First-principles data

When monoclinic K₂CaCl₄ (C2/m, #12) is calculated with LDA, the mean atomic volume is 25.8 Å³/atom.

We ran HSE06 on CsIn2ClBr2 (I4/mmm) and found that its mean atomic volume is 39.9 Å³/atom.

When tetragonal SrTiN₂ (P4/nmm, #129) is calculated with PET-OMAD-S (machine-learned potential), the mean atomic volume is 14.2 Å³/atom.

When rhombohedral zinc tin arsenide (ZnSnAs₂) (R3m, #160) is calculated with HSE06, the mean atomic volume is 25.5 Å³/atom. When ZnSnAs2 (I-42d) is measured, the volume is 25.04 Å³/atom (diffraction).

We ran PBEsol on SnPb3SeTe3 (R3m) and found that its mean atomic volume is 31.5 Å³/atom.

When trigonal SrRhO₆I (P312, #149) is calculated with MACE-MPA-0+D3(BJ) (machine-learned potential), the mean atomic volume is 14.4 Å³/atom.

We ran r2SCAN on hexagonal Hf₄InGaO₂ (P-6m2, #187) and found that its mean atomic volume is 15.9 Å³/atom.

We ran HSE06 on WInO4 (C2/m) and found that its mean atomic volume is 11.9 Å³/atom.

When C15 TiCo2 (Fd-3m) (+3% biaxial strain in the (110) plane) is calculated with r2SCAN, the mean atomic volume is 12.3 Å³/atom. Experimentally, unstrained TiCo2 (Fd-3m) has a volume of 12.55 Å³/atom (diffraction).

We ran SOGGA on cubic NaCdBi (F-43m, #216) and found that its mean atomic volume is 28.9 Å³/atom.

When Ti₂ZnN MAX phase is calculated with r2SCAN, the mean atomic volume is 13.0 Å³/atom.

We ran r2SCAN on orthorhombic HfTiN (Cmmm, #65) and found that its mean atomic volume is 13.8 Å³/atom.

When rhombohedral Mg₃Zr₂ (R-3m, #166) (+1% biaxial strain in the (0001) plane) is calculated with PET-MAD-S 1.6 (machine-learned potential), the mean atomic volume is 23.7 Å³/atom.

We ran r2SCAN on V6Ge2P (P-62m) and found that its mean atomic volume is 13.4 Å³/atom.

We ran r2SCAN+SOC on monoclinic SnSi₂Ge₄C (Pm, #6) and found that its mean atomic volume is 20.2 Å³/atom.

When orthorhombic Pb₄SSe₂Te (Cmmm, #65) is calculated with LDA, the mean atomic volume is 27.6 Å³/atom.